Calculated properties

When RuHg10PbSe4S8 [P1, triclinic] is calculated with r2SCAN+rVV10, the theoretical density is 8.44 g/cm³, the energy above the convex hull of competing phases is 127 meV per atom and the cohesive energy is 2.40 eV/atom.
When Se4S [C2, monoclinic] is calculated with r²SCAN, the total magnetic moment per atom is 0.00 μ_B/atom.
When cobalt diselenide [Pbcn, orthorhombic] is calculated with r²SCAN, the volume is 17.4 A^3/atom. Experiment gives CoSe2 (Pa-3) a volume of 16.76 Å³/atom (diffraction).
When Ta4InTe8 [R3m, rhombohedral] is calculated with r²SCAN (remark: the magnetic order is undecided), the largest atomic magnetic moment is 0.28 μB and the μ_0M is 0.03 T.
When Hg4Sc3N2 [P-3m1, trigonal] is calculated with r2SCAN+rVV10, the theoretical density is 10.36 g/cm³, the cohesive energy is 3.91 eV/atom and the density of states at the Fermi level is 0.428 per eV per atom.
When Ba7CaO16 [I-42m, tetragonal] is calculated with r²SCAN, the theoretical density is 5.36 g/cm³, the energy above the convex hull of competing phases is 29 meV per atom and the cohesive energy is 4.64 eV/atom.
When NbTa3Si2(100) surface [Fmm2, orthorhombic] is calculated with r²SCAN, the E_vac − E_F is 4.49 eV.
We ran DD-r2SCANH with spin-orbit coupling on ZnCdTe2 [P-4m2, tetragonal] and found that its calculated E_g is 1.81 eV.
When Fe5Te4 [P4mm] is calculated with r²SCAN, the K_0 is 35 GPa.
We ran r²SCAN on Sr4PbO6 [R-3c] and found that its shear modulus of elasticity is 44 GPa and its elastic modulus (E) is 114 GPa.
When the neutral carbon vacancy in NbTaC [P3m1, trigonal] is calculated with r²SCAN, the change in total supercell magnetisation on introducing a vacancy is 0.00 μB.
We ran r2SCAN+rVV10 on SnInS2Cl [Pnma, orthorhombic] and found that its calculated E_g is 2.05 eV.
We ran r2SCAN+rVV10 on Mg3Cd3Zn2S8 [R3m] and found that its shear modulus of elasticity is 21 GPa and its elastic modulus (E) is 57 GPa.
When Ca3TeSe2 [Immm, orthorhombic] is calculated with HSE, the calculated direct band gap is 3.00 eV and the calculated SOC-corrected band gap is 2.33 eV.
We ran HSEsol on Ge2TeSe [R3m, rhombohedral] and found that its calculated E_g is 0.31 eV.
When LiAlSnSiN4 [I-4] is calculated with r²SCAN, the K_0 is 168 GPa.
We ran r2SCAN+rVV10 on Sn2HgMgP4 [I-4, tetragonal] and found that its formation energy per atom is -0.20 eV/atom.
When Al3NdCe2CaSiO12 [C2/c, monoclinic] is calculated with r2SCAN+U (remark: 4f moments left out; the magnetic order is undecided), the total magnetic moment per atom is 0.10 μ_B/atom.
We ran r²SCAN on Hf4CaO9 [P-1, triclinic] and found that its formation energy per atom is -3.75 eV/atom.
When Ta2Sn2ZrGaLiO13 [C222_1, orthorhombic] is calculated with HSE, the calculated direct band gap is 4.16 eV, the calculated SOC-corrected band gap is 4.14 eV, the theoretical density is 7.22 g/cm³ and the energy above the convex hull of competing phases is 63 meV per atom.
We ran r²SCAN on Pd7CdBrF15(2-1-16) surface [R3, rhombohedral] (remark: perhaps lowered by a distortion) and found that its surface energy is 0.64 J m-2.
We ran r²SCAN on RhBa2H6 [Fm-3m, cubic] and found that its formation energy per atom is -0.65 eV/atom.
When BeSiAs2(210) surface [Pna2_1, orthorhombic] is calculated with r²SCAN, the surface energy is 0.94 J m-2.
We ran r2SCAN+rVV10 on SnNb3CsSb2 [P-3m1, trigonal] and found that its total magnetic moment per atom is 0.00 μ_B/atom.
We ran r2SCAN+U on V2SiO4 [Pnma, orthorhombic] and found that its K_0 is 143 GPa.
We ran r²SCAN on Al4CuTi7(011) surface [Pm, monoclinic] and found that its surface energy is 1.99 J m-2.
We ran r²SCAN on CaLiB9(110) surface [C2/m, monoclinic] and found that its surface energy is 2.05 J m-2.
We ran RPBE on Ni7Mo3Nb2P11S2(0001) surface [P3m1, trigonal] (slab: large) and found that its RPBE adsorption energy of C is 5.10 eV, its ΔE_CH3* (RPBE) is 0.80 eV and its C adsorption energy minus CH3 adsorption energy (RPBE) is 4.30 eV.
When the neutral cadmium vacancy in Zn2Cd2PSeSBr [P222_1, orthorhombic] is calculated with r²SCAN, the change in total supercell magnetisation on introducing a vacancy is 0.00 μB.
When CrSi11O25 [C2, monoclinic] is calculated with HSE, the calculated E_g is 4.25 eV.
When Cd4S4HCl [P2_1/m, monoclinic] is calculated with HSE, the calculated direct band gap is 2.59 eV and the calculated SOC-corrected band gap is 2.58 eV.
We ran r²SCAN on Be2Al3As3Te2 [R3m] and found that its volume is 22.8 A^3/atom.